Simulation summary

In6N5P (P3m1), +0.8% biaxial strain in the (0001) plane
functional: GFN1-xTB (tight binding)
E(ε) − E(0): 0.825 meV atom⁻¹
mean biaxial stress (tension positive): 0.913 GPa

iridium ditelluride (P-3m1)
functional: PBE+D3(BJ)
lattice parameter a: 3.939 Å
c-axis length: 5.289 Å
D_calc: 10.46 g cm⁻³
mean NN distance: 2.657 Å
min. Ir–1NN distance: 2.657 Å
largest Ir–ligand distance in the first coordination shell: 2.657 Å
experiment: a = 3.93, c = 5.393 Å (CdI2 type), density = 10.3 g/cm³ (X-ray density)

NbHfPb2O6 (P4/mmm), P4/mmm order with 33% unlike pairs
functional: PET-OMAD-S (machine-learned potential)
volume per atom: 13.6 Å³/atom

Mo2AlAgO8 (P-3m1), at 1.5 GPa
functional: HSE06@PBE
computed smallest valence-to-conduction band gap at the same k-point: 4.904 eV

Au4InSb (R3)
functional: PBE+D3(BJ)
computed band-gap energy: 0.00 eV

Zn8S5Se3 (P3m1)
functional: PBEsol
lattice parameter a: 3.859 Å
c-axis length: 25.26 Å
D_calc: 4.690 g cm⁻³
mean NN distance: 2.345 Å

Sr4As3 (I-43d)
functional: PET-OMat-S (machine-learned potential)
compression modulus: 34 GPa

ZnSiO3 (Cm), -2% uniaxial strain along [001]
functional: MACE-MPA-0 (machine-learned potential)
volume per atom: 10.8 Å³/atom
experiment: unstrained ZnSiO3 (C2/c): volume = 11.05 Å³/atom (diffraction)

AlIn2SbAs2 (I-4m2)
functional: PET-MAD-S 1.6 (machine-learned potential)
lowest zone-center optical phonon frequency (negative if imaginary): 46.37 1/cm

ordered Hf0.25Zr0.75Se2 (Cmmm)
functional: PBE
remark: doubtful: it includes the strain energy of another functional's geometry
E_form: -1.02 eV atom⁻¹

ordered Ga0.5Al1.5O3 (R-3)
functional: PBEsol
computed smallest valence-to-conduction band gap at the same k-point: 4.753 eV
experiment: Ga0.5Al1.5O3 (alloy, R-3c): band gap = 7.88 eV (film, XPS energy-loss onset)

Sn3GeSi2N8 (Pm)
functional: HSE06@PBE
computed smallest valence-to-conduction band gap at the same k-point: 2.300 eV